When FeCoNi2 (I4/mmm) is calculated with r2SCAN, the site magnetic moment (max.) is 3.01 μB, the μ_0M_s is 1.60 T, the absolute DOS spin polarization at EF is 53 % and the energy gain of the FM state over the most stable alternative spin configuration is 122 meV per magnetic atom.
When the (110) face of AlO₆ScTe (P4₂nm) is calculated with r2SCAN, the surface energy is 1.29 J m⁻².
Experimentally, SO2 (Aea2) has a volume of 18.45 Å³/atom (143 K, diffraction). When sulfur dioxide (Aea2) is calculated with rev-vdW-DF2, the average volume per atom is 17.8 Å3/atom.
When AlCrO₈V₂ (C2/m) is calculated with r²SCAN+U, the calculated energy gap is 2.78 eV.
When OS₃Si₂ (P3̄1m) is calculated with HSE06+D3, the calculated Eg (direct) is 4.93 eV, the D_calc is 2.30 g/cm^3 and the energy relative to competing phases is 54 meV atom⁻¹.
We ran G₀W₀@r²SCAN, with spin-orbit coupling where it matters, at 300 K on CdNa₄P₂ (Cc) (start: r²SCAN, carriers: electrons) and found that its G0W0 electron density-of-states effective mass is 0.13 m0.
When GaInSe₃ (Cc) (bands: hse06, direction: fastest, kelvin: 300, field: 100, length: 50, height: 1.2) is calculated with ensemble Monte Carlo (on r²SCAN's valleys corrected by HSE06, with an input set by hand) (remark: with an input chosen by hand), the mean electron velocity over the first 50 nm of travel (E = 100 kV/cm) is 3.06 10⁷ cm/s and the Monte Carlo electron mobility along the field is 610 cm²/(V s).
We ran revTPSS on Ag₂AlInTe₄ (I4̄) and found that its net magnetization is 0.00 μB/atom.
When Ga₃O₈RhZn₂ (R3̄m) is calculated with r2SCAN, the E_form is -1.81 eV per atom.
We ran HSE06 on Br₄CsMo (P2/m) and found that its calculated Eg (direct) is 2.63 eV.
When AsMgNTh (P4/nmm) is calculated with r²SCAN, from the elastic constants, the vL (polycrystal) is 4.32 km s⁻¹, the polycrystalline shear wave velocity vs is 2.42 km s⁻¹ and the Debye temperature θD calculated from elastic constants is 284 K.
When cubic hafnium(IV) nitride (I4̄3d) is calculated with derived from AMSET without the carriers' screening of phonons (r²SCAN's bands fitted to HSE06's, with spin-orbit coupling), and from the phonons' Boltzmann equation (r²SCAN), the peak p-type ZT at 600 K with the lattice thermal conductivity scaled from 300 K is 0.19.